According to DFT-PBEsol, GeSi$_2$ [I4/mmm, #139] has a volume of 15.9 Å3/atom. At the DFT-r2SCAN level, In$_4$P$_3$As [Cm, #8] (under biaxial strain of +1.5% in the (001) plane, other dimensions fixed) shows a calculated smallest valence-to-conduction band gap at the same k-point of 0.608 eV. According to DFT-PBEsol, PdCoOS [R3m, #160] (under biaxial strain of +1% in the (11-20) plane) has a Fermi velocity averaged over the Fermi surface of 2.665 10⁵ m/s, a total energy per atom referenced to zero strain of 2.713 meV/atom and an average in-plane normal stress (+ tensile, − compressive) of 3.508 GPa. According to PBE+D3(BJ), HfCl$_3$ [P6$_3$/mcm, #193] (P = 2 GPa) (remark: doubtful) has a N(E) within ~0.2 eV of E$_F$ of 0.350 states/eV per atom. At the HSE06@PBE level, a two-dimensional crystal of PbO shows an ionization energy of 5.54 eV. According to DFT-PBE, a sheet of W2HfMoS4Se4 (remark: doubtful) has an E$_{vac}$ − E$_F$ of 5.62 eV. At the DFT-r2SCAN level, HfTiGe$_2$O$_8$ [Cm, #8] shows a calculated energy band gap of 3.19 eV. At the DFT-PBEsol level, a two-dimensional crystal of HfZrS$_4$ (remark: doubtful) shows an average electron effective mass of 0.45 mₑ. According to DFT-PBE, YInN$_2$ [C2/m, #12] has a mass per unit volume of 6.885 g/cm^3, an average nearest-neighbor distance of 2.372 Å, a length of lattice vector a of 17.65 Å, a cell length b of 3.416 Å, a c lattice constant of 5.871 Å and a lattice angle β of the conventional cell of 108.7 °. At the DFT-PBEsol level, Na$_4$BN$_2$Cl [P4/mmm, #123] (remark: doubtful) shows an orientationally averaged effective hole mass (harmonic average) of 3.394 mₑ. According to DFT-PBE, SnS$_2$ [I-42d, #122] (under biaxial strain of +1.2% in the (001) plane) has a total energy per atom referenced to zero strain of 0.234 meV/atom and an average in-plane normal stress (+ tensile, − compressive) of 0.102 GPa. According to MACE-MPA-0 (machine-learned potential), LaYLu$_2$O$_6$ [R32, #155] (remark: without LO-TO splitting) has a highest-frequency Γ mode without LO–TO splitting of 635 cm⁻¹. At the DFT-PBE level, Mg$_3$Cd$_3$S$_5$Se [P3m1, #156] shows a length of lattice vector a of 4.158 Å, a c lattice constant of 20.19 Å, a mass per unit volume of 3.567 g/cm^3, an average nearest-neighbor distance of 2.517 Å, a shortest bond length from Mg to its first coordination sphere of 2.461 Å and a longest center-to-vertex distance in the Mg coordination polyhedron of 2.598 Å. At the PET-MAD-S 1.6 (machine-learned potential) level, InGaPAs [P3m1, #156] shows an enthalpy of formation of -0.36 eV atom⁻¹. According to DFT-PBEsol, TiMoS$_5$ [Pmn2$_1$, #31] has an enthalpy of formation of -0.51 eV atom⁻¹. According to DFT-PBEsol, YIn$_2$N$_3$ [Immm, #71] has an aggregate shear-wave velocity V$_S$ of 3.561 km s⁻¹ and a Θ$_D$ (elastic) of 499.3 K. At the DFT-r2SCAN level, fluorite-type AuGa$_2$ shows a volume of 19.0 Å3/atom. When it is measured, the volume is 18.57 Å³/atom (diffraction). At the DFT-PBEsol level, W [P63/mmc] shows a calculated energy band gap of 0.00 eV. As measured, W (Im-3m) has a band gap of 0 eV (a metal, no gap). At the rSCAN level, VGa3 [Pm-3n] (at 20 GPa) (remark: not the ground state) shows a N(E) within ~0.2 eV of E$_F$ of 0.680 states/eV per atom, a spin polarization near the Fermi level of 30.60 % and a largest local spin magnetic moment μ$_{spin}$ of 2.113 μ_B. At the DFT-r2SCAN level, Ga$_2$AlP$_3$ [P3m1, #156] shows a calculated smallest valence-to-conduction band gap at the same k-point of 1.900 eV. At the SCAN level, cubic double perovskite Sr$_2$CrReO$_6$ (remark: doubtful) shows a N(E) within ~0.2 eV of E$_F$ of 0.515 states/eV per atom. At the PBE+D3(BJ) level, HfTiSSe$_3$ [P3m1, #156] (+1.5% strain along [11-20], no Poisson relaxation) shows a total energy per atom referenced to zero strain of 1.677 meV/atom and a uniaxial tensile stress (negative in compression) of 1.792 GPa. At the DFT-PBEsol level, HfV$_3$Si$_8$ [Amm2, #38] (-0.75% uniaxial deformation along [001]) shows a longest center-to-vertex distance in the Hf coordination polyhedron of 2.828 Å and an avg. transverse strain ε$_T$ of 0.211 %. At the MACE-MPA-0 (machine-learned potential) level, Si$_3$N$_2$O$_3$ [Cmc2$_1$, #36] (remark: without LO-TO splitting) shows a highest-frequency Γ mode without LO–TO splitting of 1007 cm⁻¹.